Simulation summary

- AgGeSiP3 (P1): hybrid DFT (HSE06) (remark: doubtful) calculated energy band gap 0.41 eV
- BeCdSe2 (Pmc21): SevenNet-l3i5 (machine-learned potential) bulk modulus B 55 GPa
- TiMoN2 (P-3m1): DFT-PBEsol mean density of states in a window of roughly ±0.4 eV centred on EF 0.368 states/eV per atom
- ordered In0.375Ga0.625P0.25Sb0.75 (Pmm2), S replacing P (next to 2 Ga and 2 In), 1/4 substitution: GAM (remark: doubtful: it includes the strain energy of another functional's geometry) substitution energy E_sub -0.30 eV
- hexagonal InGaO3, Te replacing Ga, 12.5% Te doping: DFT-PBEsol (remark: doubtful: the cell isn't fully relaxed) cell spin magnetic moment 0.000 μ_B, maximum local spin moment 0.000 μ_B
- ZrMo3S7Cl (P1), distant pair: PET-OMAD-S (machine-learned potential) (remark: doubtful: it includes the strain energy of another functional's geometry) pair association energy (negative favors association) 1.615 eV
- NaSrAs (F-43m), (110) surface, 15.1 Å slab: revTPSS conduction band minimum below the vacuum level 2.52 eV
- HfSe2 (R-3m), sheet, 4 layers: rVV10 calculated min. direct gap 1.397 eV; vs measured: bulk HfSe2 (1T, P-3m1): smallest direct gap 2.02 eV (reflectivity)
- LiNbO2 (R3m), (11-20) surface, 10.1 Å slab: HISS+SOC ionisation energy 3.48 eV
- CrCo5Al4 (P4/mmm), (110) surface, 8.0 Å slab: PET-OMat-S (machine-learned potential) specific surface energy 2.12 J/m^2
- Si35C33O2 (P3), distant pair: hybrid DFT (HSE06) (remark: doubtful: it includes the strain energy of another functional's geometry) pair association energy (negative favors association) 0.770 eV
- La2Zn3InAl4 (P-4m2), neutral In-on-La antisite, 30-atom simulation cell: DFT (r2SCAN) average outward breathing displacement of the defect's nearest neighbours 0.005 angstrom, maximum displacement of a host atom from its unrelaxed position 0.121 angstrom
- K6CuSi2O8 (P-1), F substituting for O (site 4 of 4), 1 in 16: DFT-PBEsol substitution energy E_sub -0.71 eV
- ScInW2O8 (P-3m1): DFT-PBEsol average electron effective mass 1.17 m_0
- ScBiO3 (P21/c), (001) surface, 7.5 Å slab: r2SCAN+rVV10 calculated min. direct gap 3.804 eV
- TiAs (P213), (001) surface, 12.5 Å slab: DFT (r2SCAN) mean distance to the closest neighbouring atom 2.559 angstrom, film thickness measured between the outermost atomic centers 11.49 angstrom, shortest interatomic contact 2.495 angstrom
- MnNi3Ga2 (P-3m1): hybrid DFT (HSE06) total magnetic moment per atom 0.96 μB per atom
- LaYP2 (P4/mmm), neutral vacancy on the P sublattice (next to 4 La and 2 Y), vs. pure elements, 32 atoms/cell: hybrid DFT (HSE06) (remark: doubtful: it includes the strain energy of another functional's geometry) defect formation energy 3.19 eV
- Mg4Pd5Au (P4/mmm): DFT-PBEsol (remark: without LO-TO splitting) top zone-centre optical mode 322 cm⁻¹
- ordered Sc0.625Al0.375N (P2/m), O replacing N (site 2 of 4), 1/16 substitution: hybrid DFT (HSE06) (remark: doubtful: it includes the strain energy of another functional's geometry) substitution energy E_sub -2.51 eV
- InBi (P4/nmm), Al replacing In, 1/16 substitution: DFT (r2SCAN) (remark: doubtful: it includes the strain energy of another functional's geometry) substitution energy E_sub 0.42 eV
- Cs2SnZn2Te4 (C2/m), (010) surface, 6.7 Å slab: DFT (r2SCAN) calculated energy band gap 1.47 eV
- TiMo4 (R-3m), (0001) surface, 13.6 Å slab: DFT (LDA) mean density of states in a window of roughly ±0.2 eV centred on EF 0.676 states/eV per atom
- Rh3Ge2 (P-3m1), neutral vacancy on the Ge sublattice, 30-atom simulation cell: r2SCAN+SOC (remark: doubtful) mean density of states in a window of roughly ±0.4 eV centred on EF 0.425 states/eV per atom
- AlB3P2As2 (P3m1), (11-20) surface, 5.1 Å slab: DFT-PBEsol specific surface energy 0.92 J/m^2
- MgY2CoO6 (R-3), (11-20) surface, 8.1 Å slab: DFT (r2SCAN) calculated energy band gap 0.67 eV
- TiSe3 (P21/m): r2SCAN+D3(BJ) mean bond length at the Se site for 4-fold coordination 2.662 angstrom
- CaV2Ga4 (I4/mmm), (101) surface, 4.0 Å slab: r2SCAN+SOC work function φ 4.63 eV
- La2CoAlO6 (R-3): DFT-PBEsol softest optical mode frequency at q = 0 (negative if unstable) 55.04 cm⁻¹
- In7NiSe8 (P3m1), pair in the close arrangement: r2SCAN+rVV10 length of lattice vector a 7.977 angstrom, unit-cell parameter c 16.72 angstrom, minimum distance between the two nickel atoms 3.416 angstrom
- Sr2NH (R-3m): SOGGA11-X calculated largest energy gap near the Fermi level 4.489 eV, calculated HOMO-LUMO energy gap ΔEHL 4.489 eV
- SrHgO2 (R-3m), (10-10) surface, 11.0 Å slab: DFT-PBEsol specific surface energy 1.00 J/m^2